Simulation summary

At the MACE-MPA-0 (machine-learned potential) level, layered perovskite Sr2RuO4 (-1.5% (001) biaxial strain) shows a volume of 13.8 Å³ per atom. When unstrained Sr2RuO4 (I4/mmm) is measured, the volume is 13.64 Å³/atom (diffraction).
According to GFN1-xTB (tight binding), InB7N8 [Cmm2, #35] (remark: doubtful: it relaxed to a cell whose proportions differ from the given one's by over 8%) has a mean electron mass of 1.27 electron masses.
According to DFT-PBEsol, LaScO3 [P3m1, #156] has a density of 5.681 g/cm³, a mean distance to the nearest neighbour of 2.180 Å, a lattice constant a of 3.679 Å, a lattice constant c of 5.780 Å and a mean distance from the Sc site to its 4 nearest neighbours of 2.098 Å. When LaScO3 (perovskite, Pnma) is measured, the density is 5.786 g/cm³ (from unit-cell volume).
At the DFT-PBEsol level, PbAsO3 [Fm-3m, #225] shows a theoretical band gap of 0.50 eV.
At the DFT-PBEsol level, Sr2LaNbO6 [Pmm2] (+1.5% biaxial strain in the (001) plane) shows a lattice constant a of 4.053 Å, a lattice constant b of 7.949 Å, a lattice constant c of 5.358 Å, a density of 4.840 g/cm³, a mean distance to the nearest neighbour of 2.092 Å and a shortest distance from O to its first shell of neighbours of 1.826 Å.
According to DFT-PBE, Zr2CN [P4/mmm, #123] (-1.2% (001) biaxial strain) has a theoretical band gap of 0.00 eV.
At the DFT (LDA) level, WC-type NbN [P-6m2] shows a bulk modulus of 354 GPa. Experimentally, NbN (hexagonal epsilon-NbN, P63/mmc) has a bulk modulus of 373.3 GPa (ceramic, 300 K, ultrasonic interferometry).
According to SCAN, gamma-TiAl [P4/mmm, #123] (remark: doubtful: differences from other cells or methods may come from unequal k-meshes, smearings or other settings) has a lowest optical phonon at the zone centre (negative if imaginary) of 280.4 cm⁻¹.
At the SevenNet-0 (machine-learned potential) level, HfMo3N4 [P-3m1, #164] (remark: without LO-TO splitting) shows a top optical phonon of 710 cm⁻¹.
According to PBE+D3(BJ), Al4TeSeS2 [P3m1, #156] (+1.5% biaxial strain parallel to (0001), zero out-of-plane strain) (remark: without LO-TO splitting) has a top optical phonon of 459 cm⁻¹.
At the DFT-r2SCAN level, Nb2HfO6 [P42/mnm] shows a volume of 12.1 Å³ per atom.
At the RPBE level, KYTi2O6 [Amm2, #38] (remark: doubtful: it includes the strain energy of another functional's geometry) shows an energy of formation of -2.80 eV per atom.